AuKSe2 [P4/mbm] / HSEsol / calculated least direct gap 1.97 eV / density 6.02 g/cm³ / energy above competing phases -40 meV/atom
CaTaO2N [P1] / DFT-HSE06 / calculated least direct gap 4.80 eV / density 6.73 g/cm³ / energy above competing phases 44 meV/atom; vs measured: CaTaO2N (orthorhombic perovskite, Pnma): band gap = 2.4 eV (powder, diffuse reflectance)
CdSi2As2 [P1] / DFT-HSE06 / calculated least direct gap 1.63 eV
K2CuAuCl6 [C2/m] / HSEsol / calculated least direct gap 1.48 eV / calculated band gap with spin-orbit coupling 1.49 eV / density 3.45 g/cm³ / energy above competing phases 31 meV/atom
KVMoO6 [P-1] / DFT-HSE06 / calculated least direct gap 4.31 eV
K2MgC2O6 [P63mc] / r2SCAN+rVV10 / calculated least direct gap 4.85 eV
NbBaO2N [Pmc21] / DFT-HSE06 / calculated least direct gap 2.78 eV
TcVCa2O6 [P21/c] / r2SCAN+U / calculated least direct gap 0.81 eV
CdLa2O2Se2 [P42/nmc] / DFT-HSE06 / calculated least direct gap 3.03 eV; vs measured: band gap = 3.3 eV (tetragonal, approximate)
PbGeS3 [P21/c] / DFT-HSE06 / calculated least direct gap 2.88 eV; vs measured: band gap = 2.57 eV (monoclinic)
SrLiF3 [Pm-3m] / DFT-HSE06 / calculated least direct gap 9.55 eV
BeSiO3 [Ibam] / DFT-HSE06 / calculated least direct gap 7.70 eV / density 2.66 g/cm³ / energy above competing phases 24 meV/atom